DFT results

Experiment gives Cu (Fm-3m) a work function of 4.46 eV (mean of literature values, contact potential). hcp Cu(10-10) surface in P63/mmc (8.7 Å thick) was studied in r2SCAN, where its work function equals 4.63 eV.
wurtzite CuCl(11-20) surface (7.6 Å thick) was studied in PBE+D3(BJ) (remark: doubtful: it includes the strain energy of another functional's geometry), where its E_surf equals 0.22 J/m2.
Experiment gives FeBr2 (P-3m1) an ordered moment of 4.2 μB (for Fe, 4.2 K). Within HSE06, CdI2-type FeBr2 in P-3m1 is found to have a maximum local spin moment of 3.633 μB.
A neutral sulfur antisite on the selenium site in Zn2SSe in P-4m2 (32-atom cell, chemical potentials of the pure elements) was studied in PBE+D3 (remark: doubtful: it includes the strain energy of another functional's geometry), where its formation enthalpy equals -0.72 eV.
Experimentally, GaSe (phase not stated) has an ionisation energy of 5.4 eV. Within PBE+D3(BJ), an isolated sheet of γ-GaSe in R3m (3-layer) is found to have an ionization potential of 5.27 eV.
Pb4Hf2TiSnO12 in Imm2 was studied in PBE, where its average bond length from Sn to its 5 closest atoms equals 2.083 Å.
Sb4Se2STe3 in C2/m was studied in LDA (remark: doubtful: it includes the strain energy of another functional's geometry), where its formation energy from the elements equals -0.18 eV atom⁻¹.
Within revTPSS, an isolated sheet of PbSe is found to have a m_h* (harmonic average over directions) of 0.134 mₑ.
Within PBEsol, BaPtSb in P-6m2 (remark: doubtful) is found to have a mean magnitude of the group velocity on the Fermi surface of 4.398 10⁵ m/s.
fcc Ru was studied in PBEsol, where its electronic density of states near the Fermi level (within about 0.4 eV) equals 1.077 states/eV per atom.
Within rigid-ion Morse (force field), SnTiO4 in Cmmm is found to have an average volume per atom of 11.2 Å^3/atom.
Within LDA, Ti2NP(11-20) surface in R-3m (6.4 Å thick) (remark: doubtful: it includes the strain energy of another functional's geometry) is found to have an E_surf of 2.20 J/m2.
A neutral lithium antisite on the aluminum site in LiAl in R-3m ((111) biaxial strain ε = +2%, 32-atom cell, Li-rich limit) was studied in PBE (remark: doubtful: it includes the strain energy of another functional's geometry), where its formation enthalpy equals -0.48 eV.
Within PBE, a cadmium-for-mercury substitution (site 2 of 2) in edgarbaileyite (Hg6Si2O7) (dopant: Cd, 16.7%) is found to have a calculated largest energy gap near the Fermi level of 1.106 eV and a calculated energy gap between occupied and unoccupied states of 1.106 eV.
Within PBEsol, NbWO4 in Cmmm (remark: without LO-TO splitting) is found to have a highest phonon wavenumber at q = 0 (without LO–TO splitting) of 700 cm-1.
ZrP2(010) surface in Pnma (7.0 Å thick) was studied in BLYP, where its electronic density of states near the Fermi level (within about 0.2 eV) equals 0.268 states/eV per atom.
A bismuth-for-silicon substitution (site 2 of 2) in SrNbRu2Si2 in P4mm (dopant: Bi, 25%) was studied in PBE, where its cell length a equals 4.176 Å, its lattice constant c equals 7.228 Å, its average bond length at the dopant site (4 nearest neighbors) equals 2.836 Å and its per-atom volume change ΔV/V_0 equals 4.602 %.
Within PBEsol, a film with its surfaces parallel to the (110) planes of WSi2 (thickness ~9 Å, Nb replacing the outermost W atoms) is found to have a calculated band gap E_g of 0.00 eV.
Au5CuSn6(10-10) surface in P-3m1 (11.4 Å thick) was studied in optB88-vdW, where its electronic density of states near the Fermi level (within about 0.2 eV) equals 0.514 states/eV per atom.
GeSiN2O(001) surface in P21 (9.6 Å thick) was studied in PBE, where its EA equals 3.76 eV.
MgBeO2 in P3m1 was studied in PBEsol, where its formation energy from the elements equals -2.59 eV atom⁻¹.
As measured, GaTe (C2/m) has a = 17.404, b = 4.077, c = 10.456 Å (on the paper's own axes). Within PBE+D3(BJ), monoclinic GaTe in C2/m is found to have a cell length a of 17.09 Å, a length of lattice vector b of 4.107 Å and a lattice constant c of 10.35 Å.
A neutral Li interstitial in ZnAl2O4 spinel in Fd-3m (28-atom cell) was studied in LDA, where its maximum atomic displacement in the host lattice equals 0.299 Å.
A neutral silicon vacancy in TiGeSi2O8 in Immm (36-atom supercell) was studied in r2SCAN, where its average outward movement of the atoms coordinating the defect site equals 0.165 Å and its maximum atomic displacement in the host lattice equals 0.378 Å.